Calculated properties

monoclinic gallium(III) sulfide; PBEsol; volume per atom: 21.2 A^3/atom; vs observed: volume 21.34 Å³/atom (294 K, diffraction)
L12 AlCu$_3$ [#221]; PET-OMAD-S (machine-learned potential); volume per atom: 12.0 A^3/atom
rock-salt strontium sulfide [#225], uniaxial strain ε = +0.5% along [001]; PBE; volume per atom: 28.2 A^3/atom; vs observed: unstrained SrS (Fm-3m): volume 27.27 Å³/atom (diffraction)
AlB2-type ScB2 [P6/mmm], at 15 GPa; PET-OMAD-S (machine-learned potential); volume per atom: 9.1 A^3/atom; vs observed: ScB2 (P6/mmm) at ambient pressure: volume 10.08 Å³/atom (diffraction)
tetragonal Ge$_2$Si [#141], +2% equibiaxial strain in (001); PET-OMAD-S (machine-learned potential); volume per atom: 22.2 A^3/atom
vanadium aluminum carbide MAX phase [#194]; PBE; volume per atom: 12.1 A^3/atom
trigonal GaAl$_2$NP$_2$ [#156]; PBEsol; volume per atom: 16.9 A^3/atom
D022 titanium trialuminide [#139]; r2SCAN; volume per atom: 15.6 A^3/atom
CdCSe3 [R-3c]; SevenNet-0+D3(BJ) (machine-learned potential); volume per atom: 23.1 A^3/atom
cubic rubidium sulfide, at 8 gigapascals; LDA; volume per atom: 28.3 A^3/atom; vs observed: Rb2S (Fm-3m) at ambient pressure: volume 37.31 Å³/atom (diffraction)
α-GeTe [R3m]; PET-OMat-S (machine-learned potential); volume per atom: 28.3 A^3/atom; vs observed: GeTe (Fm-3m): volume 27.16 Å³/atom (diffraction)
MgAl2O4 spinel [Fd-3m]; rigid-ion Morse (force field); volume per atom: 9.4 A^3/atom; vs observed: volume 9.87 Å³/atom (diffraction)
tetragonal RbCaSb [#129]; PBEsol; volume per atom: 39.8 A^3/atom
CdP2O6 [P-31m]; LDA; volume per atom: 9.5 A^3/atom; vs observed: CdP2O6 (C2/c): volume 13.41 Å³/atom (296 K, diffraction)
hexagonal HfTaCu$_2$ [#187]; r2SCAN; volume per atom: 16.0 A^3/atom
rhombohedral Zn$_2$STe [#160], +2.25% equibiaxial strain in (0001); Stillinger-Weber (force field); volume per atom: 24.9 A^3/atom
Al [Fm-3m], -1.5% biaxial strain in the (001) plane; EAM (force field); volume per atom: 16.4 A^3/atom; vs observed: unstrained Al (Fm-3m): volume 16.60 Å³/atom (diffraction)
cubic TaNb [#221]; PW91; volume per atom: 18.3 A^3/atom
rock-salt YSb [Fm-3m]; MS2; volume per atom: 29.2 A^3/atom; vs observed: volume 29.28 Å³/atom (diffraction)
cubic boron phosphide, uniaxial strain ε = -1% along [111]; revPBE; volume per atom: 11.7 A^3/atom; vs observed: unstrained BP (F-43m): volume 11.77 Å³/atom (diffraction)
zinc-blende ZnSe, +2.25% equibiaxial strain in (001); PW91; volume per atom: 24.0 A^3/atom; vs observed: unstrained ZnSe (F-43m): volume 22.76 Å³/atom (diffraction)
rutile germanium dioxide [#136], +0.5% equibiaxial strain in (001); PBE+D3(BJ); volume per atom: 9.8 A^3/atom; vs observed: unstrained GeO2 (P42/mnm): volume 9.26 Å³/atom (diffraction)
trigonal Nb$_2$TiC$_3$ [#164]; PBE; volume per atom: 10.9 A^3/atom
tetragonal AgTlI$_2$ [#140]; LDA; volume per atom: 30.7 A^3/atom; vs observed: volume 33.30 Å³/atom (diffraction)